Simulation summary

When the (100) surface of Sr2Zr3O8 (C2/m) is calculated with r²SCAN, the surface energy is 0.81 J/m².

When RhTaO₄ (P4̄2₁m, #113) is calculated with r²SCAN, the volume is 11.2 Å³ per atom.

When the point defect Hᵢ in L10 CoNi is calculated with r²SCAN, the binding energy of one added H atom is -0.23 eV, the volume that one added H atom takes up is 2.5 Å³, the change of the cell's net moment with one H atom added is -0.18 μB and the net moment lost on adding one H atom is 0.18 μB.

We ran GGA-PBEsol on the (0 1 0) surface plane of Zr₄Ru₇Si₂Sb₂ (Cmm2, #35) and found that its surface energy is 1.76 J/m².

We ran the study of doping limits (r2SCAN, against HSE06's band edges) on MgZn₂O₃ (Immm, #71) and found that its n-type doping limit below the conduction-band bottom is 0.19 eV and its p-type doping limit above the valence-band top is 0.50 eV.

We ran HSE on Mg4As2Te (R-3m) and found that its computed band gap is 0.76 eV.

We ran r2SCAN+rVV10 on Y5Bi4Se (I4/m) and found that its elongation of the equilibrium shape is 1, its flatness of the equilibrium shape is 1.02, its mean surface energy of the equilibrium shape is 0.65 J/m², its formation energy of a 5 nm particle is -1.134 eV per atom and its sphericity of the equilibrium shape is 0.81.

We ran r²SCAN on the (01-12) surface of Hf2AsN2 (P-3m1) and found that its work function is 3.94 eV.

When the (0 0 1) surface plane of beta-NbPd₃ is calculated with r²SCAN, the surface energy is 1.96 J/m².

We ran r²SCAN on Dy₅W(BO₃)₆ (P1̄, #2) and found that its formation energy is -3.11 eV per atom.

When Tl₄Nb₄O₁₃ (F4̄3m, #216) is calculated with r²SCAN, the shear modulus is 75 GPa and the Young's modulus is 192 GPa.

When Sr₆Sn₂O (P2₁/c, #14) is calculated with HSE, the computed least direct gap is 0.70 eV and the computed band gap with spin-orbit coupling is 0.47 eV.

We ran r²SCAN on SrErPt₄ (F4̄3m, #216) and found that its formation energy is -1.02 eV per atom.

When interstitial H in Ba2AcZr3AsO8 (P4mm) is calculated with the study of a defect (r2SCAN, against HSE06's band edges), the defect's formation energy in mid-gap, under the growth that favours it is 0.56 eV.

We ran r2SCAN, against HSE06's band edges on the point defect Hᵢ in Sc₂WO₆ (P321, #150) and found that its defect's donor level, below the conduction-band bottom is 0.70 eV, its defect's deepest level, from the nearer band edge is 0.70 eV and its formation energy of interstitial H⁺ at the valence-band top, from H2 gas is -2.78 eV.

When Zr₄TlB₇ (P6̄m2, #187) is calculated with r²SCAN, the density is 7.44 g/cm³, the energy above competing phases is 24 meV/atom, the cohesive energy is 6.60 eV/atom and the states at Fermi level is 0.21 per eV per atom.

We ran r²SCAN on CsPt₅SnTe₂ (P4/mmm, #123) and found that its net magnetic moment is 0.00 μB per atom.

We ran r²SCAN on V₂Mn (P3̄m1, #164) and found that its net magnetic moment is 0.00 μB per atom.

When VNi12CuZn2 (P4/mmm) is calculated with r²SCAN, the formation energy is -0.11 eV per atom.

When the (0 2 3) surface plane of YHf₂GaN (Cmcm, #63) is calculated with r²SCAN, the surface energy is 1.67 J/m².

We ran r²SCAN on the (1 0 0) surface plane of Rh₃Pt₄As₄P₁₀ (P2₁/c, #14) (slab: large) and found that its adsorption energy of H by r2SCAN is -0.46 eV, its adsorption energy of S by r2SCAN is -0.05 eV and its adsorption energy of H less that of S by r2SCAN is -0.42 eV.

When YZr₂Mo₄Ge₂Si₂ (Immm, #71) is calculated with r²SCAN, the volume is 17.6 Å³ per atom.

We ran HSE on Cs₂Mg₃O₄ (Ibam, #72) and found that its net magnetic moment is 0.00 μB per atom.

When ScNiSi₂ (Cmcm, #63) is calculated with r²SCAN, the density is 4.51 g/cm³, the energy above competing phases is -11 meV/atom, the cohesive energy is 5.27 eV/atom and the states at Fermi level is 0.36 per eV per atom.

We ran HSE on TlGaCl₆ (P1̄, #2) and found that its computed least direct gap is 1.63 eV and its computed band gap with spin-orbit coupling is 1.64 eV.

When ordered Sn₀.₀₆₂₅Si₀.₉₃₇₅ (F4̄3m, #216) is calculated with r²SCAN, the volume is 21.0 Å³ per atom.

When KCuZnTiSe₃S (Ama2, #40) is calculated with HSE, the computed least direct gap is 2.46 eV.

We ran r2SCAN+U on BaPb₂F₆ (I4/mmm, #139) and found that its volume is 18.1 Å³ per atom.

We ran r2SCAN+rVV10 on indium(III) selenide (P2₁/c, #14) and found that its formation energy is -0.67 eV per atom. Measurements on In2Se3 (R3m) find a formation enthalpy of -275.8 kJ/mol (recommended value from an assessment of experiments).

We ran r²SCAN on Ir₃PtZnGa₃ (P4mm, #99) and found that its density is 15.60 g/cm³, its energy above competing phases is 52 meV/atom, its cohesive energy is 5.09 eV/atom and its states at Fermi level is 0.25 per eV per atom.

We ran r²SCAN on ScVC₂ (P6₃/mmc, #194) and found that its formation energy is -0.65 eV per atom.

When CsTlLa₂Th₂Ti₂O₁₂ (P4mm, #99) is calculated with r²SCAN, the density is 7.17 g/cm³, the energy above competing phases is 48 meV/atom and the cohesive energy is 6.69 eV/atom.